Calculated properties

Formula	Symmetry	System	Theory	Remark	Result	measured
WPtS3Te	P3m1	Ta substituting for W, 1 in 4	rev-vdW-DF2	doubtful	lattice constant c 12.19 Å	-
CdMgPI	P3m1, No. 156	As substitutional on P, at a (0001) biaxial strain of -1% (ordered structure's axes), site fraction 1/9	DFT (PBE)	doubtful	lattice constant c 8.244 Å; change in volume per atom 0.688 %	-
alpha-tungsten trioxide	P4/nmm, No. 129	-0.8% biaxial strain in the (001) plane	DFT-LDA	doubtful	lattice constant c 3.903 Å	unstrained WO3 (tetragonal, P4/nmm): a = 5.25, c = 3.915 Å (above 700 °C)
LiC	Immm, No. 71	-	DFT (PBEsol)	doubtful	lattice constant c 5.354 Å	a = 3.652, b = 4.831, c = 5.434 Å (diffraction, on the paper's own axes)
SnHfS4	P-3m1, No. 164	Bi substitutional on Hf, 1/4 substitution	r2SCAN+rVV10	doubtful: two programs disagree under rev-vdW-DF2	lattice constant c 11.85 Å; change in volume per atom 2.448 %	-
InAlS3	R-3	Cd substituting for In, 25% Cd	DFT (PBE)	doubtful	lattice constant c 17.31 Å	-
BiSb3Te6	Cm, No. 8	As substitutional on Te (site 4 of 6), 1/18 substitution	PBE+D3(BJ)	doubtful	lattice constant c 20.07 Å	-
NbFePb2O6	Pmm2, No. 25	N substitutional on O (next to 2 Nb), N doping level: 16.7%	DFT (PBEsol)	not the ground state; doubtful	lattice constant c 4.108 Å	-